DFT results

compound & space group & case & functional & remark & result & measured \\
\hline
C$_5$H$_4$N$_2$O$_2$ & No. 11 & - & HSE12s & doubtful & reciprocal of the direction-averaged inverse hole effective mass 6.427 mₑ & - \\
Y$_4$CPb$_2$ & No. 139 & - & HSE06 hybrid DFT & - & computed band gap E$_g$ 0.00 eV & - \\
HgCuAgGeS$_4$ & No. 40 & - & PET-OMat-S (machine-learned potential) & - & lowest optical phonon frequency at Γ (imaginary shown as negative) 20.51 1/cm & - \\
ordered Hf$_{0.75}$Ti$_{0.25}$S$_2$ & No. 166 & - & r²SCAN+D3(BJ) & - & lattice parameter a 7.148 Å; c-axis lattice parameter 17.88 Å; ρ$_{calc}$ 5.289 g/cm3; average nearest-neighbour interatomic distance 2.481 Å & - \\
CdMg$_2$BN$_3$ & No. 194 & keeping the Mg$_2$ZnBN$_3$ lattice & DFT (PBEsol) & - & elastic tensor component C$_{11}$ 226.6 GPa; elastic tensor component C$_{12}$ 255.6 GPa; elastic tensor component C$_{13}$ 82.63 GPa; elastic tensor component C$_{33}$ 285.5 GPa; elastic tensor component C$_{44}$ 2.02 GPa & - \\
Fe$_2$SrO$_6$ & No. 193 & keeping the SrRu$_2$O$_6$ lattice & r2SCAN meta-GGA & - & bulk modulus K 64 GPa & - \\
NiAs-type MgTe & P63/mmc & +1.5% biaxial strain in the (0001) plane & HSE06 hybrid DFT & - & computed smallest valence-to-conduction band gap at the same k-point 2.367 eV; reciprocal of the direction-averaged inverse hole effective mass 0.296 mₑ; E(ε) − E(0) 3.966 meV/atom; mean in-plane stress σ$_∥$ (positive = tensile) 1.532 GPa & unstrained MgTe (zincblende, F-43m): band gap = 3.4 eV (direct, low temperature) \\
SnPS3 & R-3 & - & DFT-LDA & doubtful: it includes the strain energy of another functional's geometry & ΔH$_f$ -0.52 eV atom⁻¹ & - \\
AuHg2GaTe4 & I-42m & - & PET-OMat-S (machine-learned potential) & - & average volume per atom 33.9 Å^3/atom & - \\
SiSe$_2$ & No. 72 & uniaxial strain ∥ [100]: +1.5% & r²SCAN+rVV10 & - & reciprocal of the direction-averaged inverse hole effective mass 1.490 mₑ & - \\
Ge2H12B2N2 & P21/c & at 1 GPa & rVV10 & - & reciprocal of the direction-averaged inverse hole effective mass 1.245 mₑ & - \\
Zn$_8$NbTi$_3$ & No. 156 & - & PET-OMat-S (machine-learned potential) & - & lowest optical phonon frequency at Γ (imaginary shown as negative) 83.18 1/cm & - \\
Pd$_7$Mo & No. 187 & - & SevenNet-l3i5 (machine-learned potential) & without LO-TO splitting & highest Γ-point phonon frequency 201 1/cm & - \\
B19 AuTi & - & uniaxial strain ∥ [010]: +1.5% & MS2 & - & D(E) averaged from about 0.2 eV below to about 0.2 eV above E$_F$ 0.804 states/eV per atom; Fermi velocity averaged over the Fermi surface 3.419 10⁵ m/s; spin polarization around the Fermi energy 7.33 %; highest spin magnetic moment among all atomic sites 0.905 μ_B & unstrained AuTi (orthorhombic Pmma): ordered moment = 0.15 μB (for Ti, neutron diffraction) \\
GaPtW$_4$S$_8$ & No. 216 & - & GFN1-xTB (tight binding) & - & average volume per atom 19.5 Å^3/atom & - \\
Fe$_6$TiGe$_6$ & No. 71 & - & r2SCAN meta-GGA & - & average volume per atom 13.6 Å^3/atom & Fe6TiGe6 (P6/mmm): volume = 13.37 Å³/atom (diffraction) \\